DFT results

SevenNet-l3i5 (machine-learned potential) run on ordered SrZr0.5Hf0.5O3 in Amm2, No. 38 finished: mean atomic volume = 14.5 Å³ per atom
PBE+U run on Sr5Cr2SbO10 in I4/mmm, No. 139 finished: mean atomic volume = 14.4 Å³ per atom
DFT-PBE run on alpha-Zr (remark: doubtful) finished: mean atomic volume = 23.4 Å³ per atom; vs experiment: volume = 23.28 Å³/atom (diffraction)
PBE+D3(BJ) run on β-GaSe, +0.8% biaxial strain in the (0001) plane finished: mean atomic volume = 24.7 Å³ per atom; vs experiment: unstrained GaSe (P63/mmc): volume = 24.13 Å³/atom (diffraction)
DFT-PBEsol run on intermetallic CaGa2 in I41/amd, No. 141 finished: mean atomic volume = 22.0 Å³ per atom
RPBE run on spinel CdIn2O4 in Fd-3m, No. 227 finished: mean atomic volume = 15.1 Å³ per atom; vs experiment: volume = 13.75 Å³/atom (diffraction)
DFT-PBEsol run on barium aluminum titanium oxide (Ba3Al2TiO8) in Cm, No. 8, -0.5% biaxial strain in the (001) plane finished: mean atomic volume = 14.6 Å³ per atom
Stillinger-Weber (force field) run on Zn3SSe2 in P3m1, No. 156, +0.5% uniaxial strain along [1-100] finished: mean atomic volume = 21.9 Å³ per atom
DFT-PBE run on Sc3AlN4 in Pm finished: mean atomic volume = 12.8 Å³ per atom
DFT-r2SCAN run on lutetium niobium oxide (LuNbO4) in P2/c, No. 13, +1.5% biaxial strain in the (001) plane finished: mean atomic volume = 12.1 Å³ per atom
PET-MAD-S 1.6 (machine-learned potential) run on ordered Zn0.5Hg0.5Se0.5Te0.5 in Pmm2, No. 25 finished: mean atomic volume = 28.8 Å³ per atom
DFT (LDA) run on zinc-blende GaP in F-43m finished: mean atomic volume = 19.6 Å³ per atom; vs experiment: volume = 20.24 Å³/atom (diffraction)
MACE-MPA-0 (machine-learned potential) run on Sr2SnTiO6 in Pmm2 finished: mean atomic volume = 13.1 Å³ per atom
Stillinger-Weber (force field) run on ordered Hg0.5Zn0.5S0.75Se0.25 in P3m1, No. 156 finished: mean atomic volume = 23.1 Å³ per atom
DFT-PBEsol run on potassium zirconium molybdenum oxide (K2ZrMoO6) in P4/mmm, No. 123, at 8 GPa finished: mean atomic volume = 12.6 Å³ per atom
PET-OMat-S (machine-learned potential) run on ordered Hf0.5Zr0.5C in R-3m, No. 166 finished: mean atomic volume = 12.8 Å³ per atom
DFT-PBEsol run on scandium aluminum nitride (Sc2AlN3) in P-3m1, No. 164 finished: mean atomic volume = 10.2 Å³ per atom
PET-MAD-S 1.6 (machine-learned potential) run on tetragonal BaO2 finished: mean atomic volume = 16.5 Å³ per atom; vs experiment: volume = 16.52 Å³/atom (diffraction)
DFT-PBE run on intermetallic RuPd in Pm-3m, No. 221 finished: mean atomic volume = 14.7 Å³ per atom
PET-OMAD-S (machine-learned potential) run on intermetallic LiRuCd2 in Fm-3m, No. 225 finished: mean atomic volume = 16.2 Å³ per atom
DFT-r2SCAN run on ordered Si1.5Ge0.5C in P63mc, No. 186 finished: mean atomic volume = 13.1 Å³ per atom
DFT-PBEsol run on ordered IrNi3Ge0.5Si3.5 in Pm, No. 6, -0.5% biaxial strain in the (001) plane finished: mean atomic volume = 12.6 Å³ per atom
MACE-MPA-0+D3(BJ) (machine-learned potential) run on CsBaI3 in Pnma, -2.25% uniaxial strain along [001] finished: mean atomic volume = 47.8 Å³ per atom
PBE+D3 run on aluminum selenide (Al2Se3) in C2/m, No. 12 finished: mean atomic volume = 22.4 Å³ per atom; vs experiment: Al2Se3 (Cc): volume = 24.63 Å³/atom (diffraction)